Crystal & Space group & Case & Theory & Remark & Computed bandgap [eV] & experimental value \\
\hline
Ga2AlAs3 & P3m1 & - & GW (G0W0@LDA) & - & 1.2 & - \\
Sr2ScBiO6 & P4/mmm & - & DFT-HSE06 & - & 0.9 & - \\
cubic AlP & - & +1.5% shear strain between [110] and [001] & PBE0 & - & 3.0 & unstrained AlP (F-43m): band gap = 2.5 eV \\
CuCo4AlSe8 & F-43m & -1.5% uniaxial strain along [111] & PBE+U & doubtful: the k-points may have missed a band edge, or a crossing of bands & 0.3 & - \\